Simulation summary

Experiment gives GdB6 (Pm-3m) a volume of 9.93 Å³/atom (diffraction).
Q: What does PBE give for GdB6 (space group Pm-3m)?
A: The volume is 9.9 Å³/atom.

Task: estimate the r2SCAN+U result for Ba2HfMoO6 (barium hafnium molybdenum oxide) (space group P4/mmm, No. 123).
Answer: volume 14.1 Å³/atom

Task: estimate the r2SCAN result for beta-MoGe2 (spin-unpolarized).
Answer: E_f -0.10 eV atom⁻¹

Task: estimate the a test of r2SCAN+U's magnetic order (no splitting calculated) result for monoclinic Sr2FeWO6.
Answer: average altermagnetic splitting ⟨ΔE⟩ from HSE06 0.000 eV

Q: What does r2SCAN+rVV10 give for Cu2SeS4 (space group P21)?
A: The volume is 21.1 Å³/atom.

Task: estimate the r2SCAN result for AcIrS (actinium iridium sulfide) (space group P213, No. 198).
Answer: net spin moment 0.00 μ_B/atom

Q: What does r2SCAN+U+V (U and V by linear response) give for CrF2 (chromium fluoride) (space group I4/mcm, No. 140) (element: Cr)?
A: The r2SCAN+U+V max. site moment is 3.00 Bohr magnetons.

Q: What does r2SCAN+U give for Ag3FeSc3RhO9 (space group P3m1, No. 156)?
A: The net magnetization μ₀M with unconstrained spin directions is 0.00 T and the net magnetisation per magnetic atom with non-collinear spins allowed is 0.00 Bohr magnetons.